Simulation summary

With PET-MAD-S 1.6 (machine-learned potential), we obtain for Na₃Cl₂I [P3̄m1, #164] (under biaxial strain of +2.4% in the (0001) plane) a frequency of the lowest Γ-point optical mode (negative values denote imaginary frequencies) of 64.20 cm^-1.
With PET-OMat-S (machine-learned potential), we obtain for LiC [Fm3̄m, #225] a volume of 9.6 Å^3/atom. In experiments on LiC (Immm), the volume is 11.99 Å³/atom (diffraction).
With MACE-MPA-0 (machine-learned potential), we obtain for ZrGeO₄ [R3̄m, #166] (remark: doubtful: it relaxed to a cell whose proportions differ from the given one's by over 8%) a frequency of the lowest Γ-point optical mode (negative values denote imaginary frequencies) of -133.1 cm^-1.
Calculations on HfVSe₄ [Pc, #7] with DFT (PBEsol) yield a volume of 21.1 Å^3/atom.
With DFT (PBE), we obtain for MgZnO₂ [R3̄m, #166] (remark: doubtful: it includes the strain energy of another functional's geometry) an enthalpy of formation of -1.98 eV atom⁻¹.
Calculations on BaSrCrBiO₆ [F4̄3m, #216] with LAK yield a net magnetization of 0.11 μB/atom.
Calculations on AlGa3P4 [P-43m] (-2.4% biaxial strain in the (001) plane) with DFT (PBE) yield a mh* (harmonic average over directions) of 0.244 mₑ, an E_strain of 10.48 meV per atom and an average in-plane normal stress (+ tensile, − compressive) of -3.356 GPa.
Calculations on Cd₄SSeTe₂ [Pm, #6] (pressure: 1 GPa) with DFT-LDA yield a volume of 29.1 Å^3/atom.
With r2SCAN meta-GGA, we obtain for Ga₂Al₂N₃Sb [Pm, #6] a minimum first-shell distance around N of 1.819 Å and a longest N bond length in the first coordination shell of 1.963 Å.
Calculations on LaAgV₂O₆ [P4/mmm, #123] with DFT (PBE) (remark: doubtful) yield a spin polarization P close to the Fermi level of 81.53 %.
Calculations on ScB₃O₆ [C2, #5] with DFT (PBE) (remark: doubtful) yield an electron effective mass of 2.75 mₑ.
With SevenNet-l3i5 (machine-learned potential), we obtain for W₄MnFeB₄ [P4/m, #83] a volume of 10.6 Å^3/atom.
With MACE-MPA-0 (machine-learned potential), we obtain for MnHgSSe [P3m1] a frequency of the lowest Γ-point optical mode (negative values denote imaginary frequencies) of 29.17 cm^-1.
Calculations on WTiS₂Se₂ [P3m1, #156] (pressure: 3 GPa) with GFN1-xTB (tight binding) yield an average DOS within approximately ±0.2 eV of the Fermi level of 0.569 states/eV per atom.
Calculations on SbGa₃Al₂N₆ [P3m1, #156] with DFT-LDA (remark: doubtful: it includes the strain energy of another functional's geometry) yield an enthalpy of formation of -0.80 eV atom⁻¹.
With DFT-LDA, we obtain for Mo₆PtAl [Pm3̄, #200] an average DOS within approximately ±0.2 eV of the Fermi level of 0.518 states/eV per atom.